First-principles data

| Formula | Space group | System | Functional | Remark | Result | experiment |
|---|---|---|---|---|---|---|
| LiO2 | Pbca | (001) surface, 11.0 Å film | r²SCAN | - | ionization energy 5.25 eV | - |
| CaPtAs | Pmc21 | Hf substituting for Ca (next to 4 As and 6 Pt), 1 in 8 | PBEsol | - | calculated highest occupied to lowest unoccupied eigenvalue gap 0.000 eV | - |
| C1 Mo4 N5 Nb1 W1 | Pm, no. 6 | - | HSE06 | - | density of states within about 0.4 eV of the Fermi energy 0.342 states/eV per atom; mixing energy relative to NbW<sub>5</sub>CN<sub>5</sub> and NbMo<sub>5</sub>CN<sub>5</sub> in the Pm structure -11.68 meV/atom | - |
| Ni4 Si4 Ti2 Zr1 | Immm, no. 71 | - | PBEsol | - | E<sub>form</sub> -0.91 eV atom⁻¹ | - |
| Fr2TlAlF6 | Fm-3m | - | r²SCAN | - | mean atomic volume 19.1 Å3/atom | - |
| AgSbF4 | P4/mmm | - | PBEsol | - | stiffness matrix element C44 14.39 GPa; Voigt-Reuss-Hill Poisson ratio ν<sub>VRH</sub> 0.368; longitudinal sound velocity v<sub>l</sub> (polycrystalline) 4.428 km s⁻¹; S-wave velocity of the polycrystalline material 2.025 km s⁻¹; Debye temperature (elastic) 279.0 K | - |
| Hg1 S7 Te1 Zn7 | Pm, no. 6 | - | MACE-MPA-0 (machine-learned potential) | - | E<sub>form</sub> -0.66 eV atom⁻¹ | - |
| Cr3 Ga1 Se8 Zn2 | R-3m, no. 166 | - | r2SCAN+rVV10 | not the ground state | maximum atom-resolved spin moment 3.008 μB | - |
| Hf1 Pt1 S6 Sn1 | P312, no. 149 | - | optB88-vdW | doubtful | direction-averaged hole mass m<sub>h</sub> (harmonic mean) 1.280 m0 | - |
| KTaO<sub>3</sub> (KTO) | R-3, no. 148 | (11-20) slab, 10.9-Å-thick slab | vdW-DF-C09 | - | electron affinity χ 1.80 eV | - |
| RbAg2FeV2O8 | P-3 | - | HSE06 | not the ground state | calculated widest band gap in the vicinity of the Fermi level 3.154 eV; calculated highest occupied to lowest unoccupied eigenvalue gap 3.154 eV; maximum atom-resolved spin moment 4.201 μB | ordered moment = 3.3 μB (for Fe, 1.5 K, neutron powder diffraction) |
| CdO (cadmium oxide) | P6<sub>3</sub>/mmc, no. 194 | (10-11) slab, 8.2-Å-thick slab | LDA | doubtful: it includes the strain energy of another functional's geometry | surface energy σ 1.27 J m-2 | CdO (Fm-3m): mean surface energy = 0.5 J/m² (rough surface enthalpy from heat of dissolution of powder, heat of solution calorimetry) |
| Mg2IrZn2 | C2/c | (001) surface, 13.2 Å film | r2SCAN+SOC | doubtful: it includes the strain energy of another functional's geometry | surface energy σ 1.24 J m-2 | - |
| Be2 Nd2 O7 Si1 | P-42<sub>1</sub>m, no. 113 | - | PBEsol | - | mean atomic volume 11.1 Å3/atom | volume = 11.31 Å³/atom (diffraction) |
| Ge1 Pt1 S1 (110) surface | Pca2<sub>1</sub>, no. 29 | 8.3-Å-thick slab | r²SCAN | - | surface energy σ 1.46 J m-2 | - |
| O2 Sr1 Tl2 | R-3m, no. 166 | - | rVV10 | - | E<sub>form</sub> -1.64 eV atom⁻¹ | - |
| Bi2 K2 Sc2 Se1 | I4/mmm, no. 139 | - | LDA | - | density of states within about 0.4 eV of the Fermi energy 0.358 states/eV per atom | - |
| LaSF | Pnma | O substituting for F, 1 in 8 | AM05 | - | net spin magnetic moment per cell 0.999 μB; maximum atom-resolved spin moment 0.314 μB | - |
| Al1 Ir1 Rh1 Zn1 (110) surface | F-43m, no. 216 | 4.2-Å-thick slab | r2SCAN+SOC | - | surface energy σ 2.24 J m-2 | - |
| Ca2 Ir1 Mg3 | P6<sub>3</sub>/mmc, no. 194 | La<sub>Ca</sub> defect, substitution level 1/12 | PBEsol | - | density of states within about 0.4 eV of the Fermi energy 0.605 states/eV per atom | - |
| Mo2 S2 Se1 Te1 | - | isolated sheet | HSE06 | - | lattice parameter a 3.270 Å; b lattice parameter 5.622 Å; vertical height h between the lowest and highest atoms 3.615 Å | - |
| BaCuAs | P213 | Ca substituting for Ba, 1 in 16 | r²SCAN | - | lattice parameter a 6.689 Å; average nearest-neighbor distance at the 20-coordinate dopant site 3.768 Å; relative change in volume per atom -0.589 % | - |
| Fe5 Ir1 | P4/mmm, no. 123 | - | optB88-vdW | doubtful: it includes the strain energy of another functional's geometry | E<sub>form</sub> -0.02 eV atom⁻¹ | - |
| Ga2 Nb1 Ta2 (100) surface | P4/mbm, no. 127 | 10.3-Å-thick slab | LDA | - | work function Φ 4.63 eV | - |
| Hf3 Ni4 Si4 | Immm, no. 71 | V<sub>Hf</sub>[0] defect (12-fold site), 33 atoms per supercell | r²SCAN | - | density of states within about 0.4 eV of the Fermi energy 0.463 states/eV per atom | - |
| Ge3 Sb2 Se1 Te5 | Cm, no. 8 | Ge<sub>Te</sub>[0] defect (site 1 of 5), 33 atoms per supercell | r2SCAN+rVV10 | - | mean outward relaxation of the nearest neighbours around the defect -0.233 Å; largest host-atom relaxation distance 0.314 Å | - |
| B1 Ga3 P4 | P-4m2, no. 115 | Cd<sub>Ga</sub> defect (site 2 of 2), substitution level 1/12 | r²SCAN | doubtful | net spin magnetic moment per cell 0.278 μB; maximum atom-resolved spin moment 0.036 μB | - |
| HfCo4Ge6 | I-42m | - | MACE-MPA-0 (machine-learned potential) | - | mean atomic volume 14.8 Å3/atom | - |
| Nb1 Ni9 Si2 | P4/mmm, no. 123 | Ge<sub>Si</sub> defect, substitution level 1/8 | N12 | - | ΔE<sub>sub</sub> 0.55 eV | - |
| Ti2WB2 | - | (100) film, about 9 Å thick (on the ordered crystal's own axes) | SG4 | - | work function Φ 3.78 eV | - |
| Au1 Ba2 I1 O2 (11-20) surface | R-3m, no. 166 | 10.8-Å-thick slab | BEEF-vdW | - | ionization energy 4.21 eV | - |
| C3 Ge7 Sn2 | Cm, no. 8 | V<sub>Ge</sub>[0] defect (site 1 of 7), 48 atoms per supercell | r²SCAN | - | largest host-atom relaxation distance 0.479 Å | - |